Calculated properties

Calculations on Ti2WAl3 [Cmmm] with mBEEF yield a calculated band gap of 0.0 eV. With PET-MAD-S 1.6 (machine-learned potential), we obtain for Sn₂Ga₃PdCa₃ [P-62m, #189] a lowest optical phonon at the zone centre (negative if imaginary) of 68.89 cm⁻¹. Calculations on Ge₅SSe₃Te [R3m, #160] (R3m order with 7% unlike pairs) with PBEsol yield a volume of 22 Å³ per atom. Calculations on ZnFeMnMo [F-43m, #216] with PBEsol yield a density of states within about 0.2 eV of the Fermi level of 0.943 states/eV per atom, a mean Fermi velocity of 1.835 10⁵ m/s, a spin polarisation near the Fermi level of -77.80 %, a shear modulus (Hill average) of 95.14 GPa, a Young's modulus (Hill average) of 252.5 GPa and an elastic constant C11 of 320.2 GPa. Calculations on Li (metallic lithium) [I4/mmm, #139] with PBEsol yield a density of 0.575 g/cm³, a mean distance to the nearest neighbour of 3.018 Å, a lattice constant a of 3.120 Å and a lattice constant c of 4.117 Å. In experiments on Li (bc cubic, Im-3m), the density is 0.534 g/cm³ (293 K). Calculations on Mn₂Np [Fd-3m, #227] with PBEsol (remark: doubtful: the run may have ended in a false, metastable or unconverged electronic or spin state) yield a density of states within about 0.2 eV of the Fermi level of 2.476 states/eV per atom, a spin polarisation near the Fermi level of -2.56 % and a largest spin moment on one atom of 0.815 μB. Measurements on Mn2Np (cubic Laves phase (MgCu2 type), Fd-3m) find an ordered moment of 0.3 μB (for Np, neutron diffraction or Mössbauer). Calculations on NiPtZr₂Si₄ [Cmc2₁, #36] (Cmc21 order with 100% unlike pairs) with revTPSS (remark: doubtful: it includes the strain energy of another functional's geometry) yield a formation energy of -0.6 eV per atom. With r2SCAN, we obtain for Zn₂Cu₉Ge [P4/mmm, #123] a formation energy of 0.0 eV per atom. With LAK, we obtain for AlCu₃Ag₄ [I4/mmm, #139] a density of states within about 0.2 eV of the Fermi level of 0.285 states/eV per atom. Calculations on Re₂HfS₃Se₂Te [Cm, #8] (-2.4% biaxial strain in the (001) plane, other dimensions held) with HSE06 yield a calculated smallest direct gap of 1.525 eV. With EV93, we obtain for AuAgK₂Se₂ [C2/m, #12] (on the lattice of K2AgAuS2) a mean electron effective mass of 0.42 electron masses. Calculations on LaFe2Pb [P63/mmc] with LDA yield an elastic constant C13 of 44.04 GPa, an elastic constant C33 of 97.49 GPa, an elastic constant C44 of 30.87 GPa, a largest spin moment on one atom of 1.701 μB, an orbital moment of the most magnetic element of 0.069 μB and a Poisson's ratio (Hill average) of 0.361. With r2SCAN, we obtain for Au₉CuAg₂ [C2/m, #12] (+0.75% biaxial strain in the (100) plane) a volume of 17 Å³ per atom. With HSE06, we obtain for ordered Cd₀.₇₅Hg₀.₂₅S [Amm2, #38] (-0.75% biaxial strain in the (010) plane) an onset of strong absorption (10 per μm) of 3.288 eV, a reflectance at 589 nm of 19.02 %, a refractive index at 589 nm of 2.532, an extinction coefficient at 589 nm of 0.180, a refractive index at 193 nm of 2.366 and an extinction coefficient at 193 nm of 1.119. Calculations on Mg₂V₂O₇ (magnesium pyrovanadate) [P-1, #2] with r2SCAN yield a calculated band gap of 3.0 eV. With CHGNet 0.3.0 (machine-learned potential), we obtain for WAs [Pnma, #62] (+2% biaxial strain in the (001) plane) a volume of 17 Å³ per atom. Calculations on AlIn₅As₂P₄ [P1, #1] (+1% biaxial strain in the (010) plane, other dimensions held) with HSE06 yield a calculated band gap of 1.4 eV. With r2SCAN, we obtain for AgAu3Al4O8 [R-3m] a volume of 11 Å³ per atom. Calculations on BiAs₅S₂Te₇ [Cm, #8] with rVV10 yield a formation energy of -0.1 eV per atom. Calculations on MgIr2Ge2 [Pmmn] with PBEsol yield an elastic Debye temperature of 294.4 K. Calculations on Li6Pb4TaNbN8 [C2] with LC-ωPBE yield a calculated band gap of 6.9 eV. Calculations on SnSbSe₂ [P2₁/m, #11] (-0.5% biaxial strain in the (001) plane) with PBEsol yield a density of states within about 0.2 eV of the Fermi level of 0.179 states/eV per atom, an energy relative to the unstrained cell of 0.211 meV/atom and a mean in-plane stress, positive in tension of -0.220 GPa. Calculations on CoW₄Nb₅ [P4/mmm, #123] (+3% biaxial strain in the (100) plane, other dimensions held) with PBEsol (remark: not the ground state; doubtful) yield a density of states within about 0.2 eV of the Fermi level of 0.809 states/eV per atom, an energy relative to the unstrained cell of 45.78 meV/atom and a mean in-plane stress, positive in tension of 14.19 GPa. With r2SCAN, we obtain for CuCrO₂ (copper(I) chromite) [P6₃/mmc, #194] (-1.5% biaxial strain in the (0001) plane) a largest spin moment on one atom of 2.731 μB. In experiments on unstrained CuCrO2 (R-3m), the ordered moment is 2.8 μB (single crystal, for Cr, 5 K, neutron diffraction). With LDA+SOC, we obtain for MnGe [P6/mmm] (spins ferromagnetic) a density of states within about 0.4 eV of the Fermi level of 0.882 states/eV per atom, a largest spin moment on one atom of 1.778 μB and a largest orbital moment on one atom, in size of 0.026 μB. In the lab, MnGe (B20 cubic, P213) shows an ordered moment of 1.83 μB (for Mn, 10 K, neutron powder diffraction). With HSE06+D3, we obtain for COS (carbonyl sulphide) [R3m, #160] (at 4.5 GPa) a mean electron effective mass of 1.21 electron masses. Calculations on Ir₇OsNi₂Fe₂ [Cmm2, #35] with PET-OMat-S (machine-learned potential) yield a bulk modulus of 261 GPa. Calculations on Co2N [Pbcn] with PBEsol yield a volume of 9 Å³ per atom. Experimentally, Co2N (Pnnm) has a volume of 9.52 Å³/atom (diffraction). With SCAN, we obtain for AlB2-type manganese diboride (remark: not the ground state) a volume of 8 Å³ per atom. As measured, MnB2 (P6/mmm) has a volume of 7.93 Å³/atom (diffraction). Calculations on TiTa2NiSi4 [Pm] with PBEsol+DMFT yield a largest lasting moment of a d shell in the paramagnet of 0.059 μB, a largest instantaneous moment of a d shell of 1.616 μB and a mass enhancement of the quasiparticles of 1.066. With r2SCAN, we obtain for Co₅Ta [Cmmm, #65] (no spin) a density of states within about 0.4 eV of the Fermi level of 1.370 states/eV per atom. With MS0, we obtain for AgI₃ [R-3m, #166] (at 4.5 GPa) a volume of 34 Å³ per atom.